[PET-OMAD-S (machine-learned potential)] AlGa3O6 in R3: volume = 9.4 A^3/atom
[GGA-PBE] Pb4Sn3Te7 in C2/m, +3% uniaxial strain along [100]: calculated minimum direct band gap = 0.343 eV
[PBE+rVV10L] B2 NiGa in Pm-3m: electronic density of states near the Fermi level (within about 0.2 eV) = 0.443 states/eV per atom, average band velocity magnitude at E_F = 6.846 10⁵ m/s
[MS2] B2 MnPd in Pm-3m, no. 221 (remark: not the ground state): volume = 14.8 A^3/atom [lab value: volume = 15.63 Å³/atom (diffraction)]
[GGA-PBE] In2Ga5AlN8 in Cm, +4.5% biaxial strain in the (100) plane, other dimensions held: orientationally averaged effective hole mass (harmonic average) = 0.233 m_e, strain energy = 52.97 meV atom⁻¹, average in-plane stress (tensile positive) = 13.30 GPa
[GGA-PBE] 2H-InCuO₂: conduction-band effective mass = 0.50 m_e
[r²SCAN] orthorhombic Al₅Ta₃ in Pmmm, no. 47, -1.2% biaxial strain parallel to (010): longest Al bond length in the first coordination shell = 2.990 Å, relative change in the (010) interplanar spacing = 1.340 %
[GGA-PBE] ReMoSe₄, 2D slab: average distance from each atom to its closest neighbor = 2.525 Å, thickness t measured between outermost atomic centres = 3.576 Å, lattice parameter a = 3.251 Å, unit cell dimension b = 5.791 Å, average Se-site bond length (3 nearest neighbors) = 2.549 Å
[rVV10] trigonal MgGe₂ZrO₅ in P3m1, no. 156, +0.75% biaxial strain parallel to (0001): orientationally averaged effective hole mass (harmonic average) = 4.766 m_e, strain energy = 1.309 meV atom⁻¹, average in-plane stress (tensile positive) = 1.783 GPa
[GGA-PBE] monoclinic ScInO₃ in C2/m, no. 12, +2% biaxial strain parallel to (010): conduction-band effective mass = 0.41 m_e
[SevenNet-l3i5 (machine-learned potential)] orthorhombic Sn₈AuSb in C222, no. 21: ΔE_f = 0.00 eV/atom
[GFN1-xTB (tight binding)] orthorhombic AlGaInP₃ in Imm2, no. 44 (remark: without LO-TO splitting): highest phonon wavenumber at q = 0 (without LO–TO splitting) = 380 1/cm
[LDA] AlCu in P-6m2, +2% uniaxial strain along [1-100]: electronic density of states near the Fermi level (within about 0.2 eV) = 0.231 states/eV per atom, average band velocity magnitude at E_F = 8.340 10⁵ m/s, strain energy = 1.702 meV atom⁻¹
[GGA-PBE] KScSn2O6 in Amm2, on the lattice of KScTi2O6: calculated minimum direct band gap = 3.135 eV
[rSCAN] rhombohedral Ta₂LiNaO₆ in R3, no. 146: calculated E_g = 5.06 eV
[GGA-PBEsol] orthorhombic Cr₂WSi₆ in C222, no. 21: longest W bond length in the first coordination shell = 2.579 Å
[r²SCAN] trigonal MnHgS₂ in P3m1, no. 156, constrained to the HgZnS₂ lattice: maximum local spin moment = 4.303 μB
[GGA-PBE] hexagonal ordered Hf₀.₅Ti₀.₅N in P-6m2, no. 187, -3% biaxial strain parallel to (11-20): electronic density of states near the Fermi level (within about 0.2 eV) = 0.219 states/eV per atom
[GGA-PBEsol] Heusler Ni₂MnGe, 7.5 GPa: net spin moment = 0.92 μB/atom
[SevenNet-l3i5 (machine-learned potential)] In2Se in I4/mmm, on the lattice of Ag2Se: lowest q = 0 optical phonon frequency ν_opt (minus sign if imaginary) = 117.9 1/cm
[GGA-PBEsol] tetragonal Sn₂Ni₃Ag₃ in P4mm, no. 99: volume = 15.2 A^3/atom
[GGA-PBEsol] VTaO4 in I-4m2, no spin: lattice parameter a = 3.910 Å, lattice parameter c = 8.605 Å, density = 7.471 g/cm^3, average distance from each atom to its closest neighbor = 1.958 Å
[GGA-PBE] wurtzite BeTe: lattice parameter a = 3.993 Å, lattice parameter c = 6.591 Å, density = 4.985 g/cm^3, average distance from each atom to its closest neighbor = 2.451 Å, minimum distance from Te to its nearest neighbors = 2.451 Å, longest Te bond length in the first coordination shell = 2.463 Å [lab value: BeTe (zincblende, F-43m): density = 5.09 g/cm³ (calculated density)]
[GGA-PBE] inverse perovskite BaLiF₃ (remark: without LO-TO splitting): highest phonon wavenumber at q = 0 (without LO–TO splitting) = 348 1/cm
[r²SCAN] MnVN2 in R-3m: electronic density of states near the Fermi level (within about 0.2 eV) = 0.556 states/eV per atom, average band velocity magnitude at E_F = 3.490 10⁵ m/s, spin polarization P close to the Fermi level = 28.97 %, maximum local spin moment = 3.328 μB
[SevenNet-0 (machine-learned potential)] trigonal B₂NP in P3m1, no. 156: volume = 8.7 A^3/atom
[r²SCAN] KIn2CP in P4mm, -2.25% biaxial strain in the (110) plane, other dimensions held: calculated E_g = 0.00 eV
[rev-vdW-DF2] trigonal Sc₂Pb₂Se₅ in P-3m1, no. 164 (remark: without LO-TO splitting): highest phonon wavenumber at q = 0 (without LO–TO splitting) = 253 1/cm
[GGA-PBEsol] Pt3Pd in Cmmm: volume = 14.9 A^3/atom
[GGA-PBEsol] monoclinic Ga₂In₄PAs₅ in C2, no. 5, +1.5% biaxial strain parallel to (001): strain energy = 2.861 meV atom⁻¹, average in-plane stress (tensile positive) = 1.216 GPa
[GGA-PBE] tetragonal Pt₂PbS₂Te in P-4m2, no. 115, biaxially strained by +1.6% in the (100) plane, cell otherwise fixed: average distance from each atom to its closest neighbor = 2.490 Å, minimum distance from Te to its nearest neighbors = 2.575 Å, longest Te bond length in the first coordination shell = 2.578 Å
[GGA-PBEsol] tetragonal NbAs in I4₁md, no. 109, biaxially strained by +2% in the (110) plane, cell otherwise fixed: average distance from each atom to its closest neighbor = 2.620 Å, minimum distance from Nb to its nearest neighbors = 2.620 Å, longest Nb bond length in the first coordination shell = 2.665 Å